Computed values

cerium dialuminide (Fd-3m) was studied in optB88-vdW, where its V/N equals 21.1 Å³ per atom. In experiments on it, the volume is 21.74 Å³/atom (diffraction).
PrPt intermetallic (Pnma) was studied in PBE0, where its V/N equals 24.7 Å³ per atom.
LuAu2 (I4/mmm) was studied in MS2, where its V/N equals 19.3 Å³ per atom.
Within r2SCAN+D4, Tl3AsS4 (Pnma) is found to have a V/N of 28.0 Å³ per atom. As measured, Tl3AsS4 (Pnma) has a volume of 27.39 Å³/atom (diffraction).
Within rev-vdW-DF2, copper diphosphide (P2<sub>1</sub>/c) is found to have a V/N of 16.1 Å³ per atom. Measurements on CuP2 (P21/c) find a volume of 16.14 Å³/atom (diffraction).
Within r²SCAN, the lithium palladium boride Li<sub>2</sub>Pd<sub>3</sub>B (P4<sub>3</sub>32) is found to have a V/N of 12.9 Å³ per atom. As measured, Li2Pd3B (P4332) has a volume of 12.83 Å³/atom (diffraction).
Within RPBE, rock-salt NaCl (Fm-3m) is found to have a V/N of 24.9 Å³ per atom. Experimentally, it has a volume of 22.42 Å³/atom (295 K, diffraction).
antifluorite dipotassium telluride was studied in optB88-vdW, where its V/N equals 44.6 Å³ per atom. When it is measured, the volume is 45.15 Å³/atom (diffraction).
Within HSE06+D3, the gadolinium silver germanide GdAgGe (P-62m) is found to have a V/N of 20.0 Å³ per atom. In the lab, it shows a volume of 20.92 Å³/atom (diffraction).
Within AM05, rutile-type osmium(IV) oxide is found to have a V/N of 10.5 Å³ per atom. As measured, it has a volume of 10.75 Å³/atom (diffraction).
Within HSE, the potassium sodium tin selenide K<sub>3</sub>NaSn<sub>3</sub>Se<sub>8</sub> (P4/nbm) is found to have a V/N of 31.6 Å³ per atom.
HfAu<sub>3</sub> intermetallic (Pmmn) was studied in rev-vdW-DF2, where its V/N equals 18.0 Å³ per atom.